Calculated properties

Pt₅Se₄ (P2₁/c, #14) by revPBE -> volume 19 Å3/atom [measured: volume = 18.35 Å³/atom (diffraction)]
brannerite-type MgV2O6 (C2/m) by PBE+U (remark: it relaxed far from the starting structure) -> volume 14 Å3/atom [measured: volume = 11.28 Å³/atom (diffraction)]
Ag₂KPS₄ (I4̄2m, #121) by LDA -> volume 21 Å3/atom [measured: volume = 22.56 Å³/atom (diffraction)]
β-CrK₂O₄ by rev-vdW-DF2 -> volume 17 Å3/atom [measured: volume = 16.84 Å³/atom (diffraction)]
Pb₃Y₅ (P6₃/mcm, #193) by MS2 -> volume 29 Å3/atom
otavite (CdCO₃) (R3̄c, #167) by vdW-DF2 -> volume 12 Å3/atom [measured: volume = 11.39 Å³/atom (diffraction)]
EuK₂SiSe₅ (P2₁/c, #14) by LDA -> volume 26 Å3/atom [measured: volume = 28.44 Å³/atom (171 K, diffraction)]
magnetite (Fe₃O₄) (Fd3̄m, #227) by r²SCAN+U -> volume 11 Å3/atom [measured: volume = 10.57 Å³/atom (diffraction)]
orthorhombic Ru₂Si₃ by r²SCAN+rVV10 -> volume 14 Å3/atom [measured: volume = 13.45 Å³/atom (diffraction)]
FeLuO₃ orthoferrite by BLYP -> volume 12 Å3/atom [measured: volume = 10.94 Å³/atom (diffraction)]
Ag₂GeS₃ (Cmc2₁, #36) by r²SCAN-L -> volume 23 Å3/atom [measured: volume = 22.06 Å³/atom (diffraction)]
Gd₅Si₃ (P6₃/mcm, #193) by RPBE -> volume 26 Å3/atom [measured: volume = 25.19 Å³/atom (diffraction)]
zincblende BeS by B3LYP -> volume 15 Å3/atom
hcp Re (P63/mmc) by revPBE -> volume 15 Å3/atom [measured: volume = 14.71 Å³/atom (diffraction)]
tetragonal WBaO₄ by PBE+D3 -> volume 17 Å3/atom
cubic FeGe by revPBE -> volume 13 Å3/atom [measured: volume = 12.89 Å³/atom (diffraction)]
matlockite-type SrClF (P4/nmm, #129) by PBEsol -> volume 19 Å3/atom [measured: volume = 19.74 Å³/atom (diffraction)]
NiSc (Pm3̄m, #221) by PET-OMat (a learned potential that was trained on PBE), at its own relaxed structure and not DFT's -> volume 16 Å3/atom [measured: volume = 15.94 Å³/atom (diffraction)]
Ag3CuS2 (I41/amd) by PBE0 -> volume 19 Å3/atom [measured: volume = 18.41 Å³/atom (diffraction)]
hexagonal P₄O₁₀ by revPBE -> volume 23 Å3/atom [measured: volume = 14.48 Å³/atom (diffraction)]
corundum-type V2O3 (R-3c) by r²SCANh -> volume 10 Å3/atom [measured: volume = 9.88 Å³/atom (diffraction)]
Li₃N (P6/mmm, #191) by HSE06 -> volume 11 Å3/atom [measured: volume = 11.36 Å³/atom (diffraction)]
α-Cd₃P₂ (P4₂/nmc, #137) by BEEF-vdW -> volume 25 Å3/atom [measured: Cd3P2 (Pn-3m): volume = 22.25 Å³/atom (diffraction)]
Pb₂O₃ (P2₁/c, #14) by PBE0 -> volume 16 Å3/atom [measured: volume = 15.28 Å³/atom (diffraction)]
K₂SiO₃ (P2₁/c, #14) by PBE (remark: it relaxed far from the starting structure) -> volume 18 Å3/atom [measured: volume = 16.80 Å³/atom (diffraction)]
ZnIn2Te4 (I-4) by B3LYP -> volume 37 Å3/atom
tetragonal Ru₂Ge₃ by AM05 -> volume 15 Å3/atom [measured: volume = 14.76 Å³/atom (diffraction)]
CuN3 (I41/a) by PBE0 -> volume 18 Å3/atom
C15 Pt₂Pr by rev-vdW-DF2 -> volume 20 Å3/atom [measured: volume = 19.09 Å³/atom (diffraction)]
211 MAX phase AlV₂C by r²SCAN+D3 -> volume 12 Å3/atom
half-Heusler LiCdP (F-43m) by PBE -> volume 19 Å3/atom
α-VAg₃O₄ by r²SCAN+D3 -> volume 14 Å3/atom [measured: volume = 14.55 Å³/atom (153 K, diffraction)]